MoNi3 [Pmmn], +2.4% biaxial strain in the (010) plane, other dimensions held by PBEsol -> electronic DOS in a window of about ±0.2 eV centered on the Fermi energy 0.760 states/eV per atom, E_strain 22.34 meV per atom, average in-plane stress (tensile positive) 12.65 GPa
Cs3RhClF5 [Cm] by PBEsol (remark: doubtful) -> CBM effective mass 3.87 mₑ
Hg3Zn3Se4Te2 [Cm], (100) in-plane biaxial strain of -0.8% by HSE06 -> maximum first-shell Te–neighbour separation r_max 2.783 angstrom, out-of-plane strain normal to (100) 0.800 %
Sr2Bi2O7 [C2/m] by r²SCAN -> CBM effective mass 0.50 mₑ
CoAg4Cu5 [P3m1] by PET-OMat-S (machine-learned potential) -> volume per atom 14 A^3/atom
CrZr2NbN4 [I-4m2] by PBEsol+DMFT -> largest screened d-shell local moment in the paramagnetic phase 3.106 μ_B, largest instantaneous d-shell magnetic moment 3.347 μ_B
Mn2PtAl3 [Pmmm], ↑↑↓↓ spin order by HISS (remark: doubtful: it relaxed to a cell whose proportions differ from the given one's by over 8%) -> computed energy band gap 0.0 eV
InGaS3 [Cmc21] by r2SCAN+rVV10 -> computed energy band gap 2.3 eV [experimental value: InGaS3 (P61): band gap 2.73 eV (imaging spectroscopic ellipsometry)]
RuCo4Al5 [Cmmm], (001) in-plane biaxial strain of -0.8% by LDA -> electronic DOS in a window of about ±0.2 eV centered on the Fermi energy 0.317 states/eV per atom
Mo3Co3Ru2 [Pmm2] by PBEsol (remark: without LO-TO splitting) -> highest Γ-point phonon frequency 317 1/cm
ordered TiS1.25Te0.75 [P3m1] by rev-vdW-DF2 -> E_f -1.2 eV/atom
ZnZrO3 [I4/mcm] by r²SCAN -> CBM effective mass 0.28 mₑ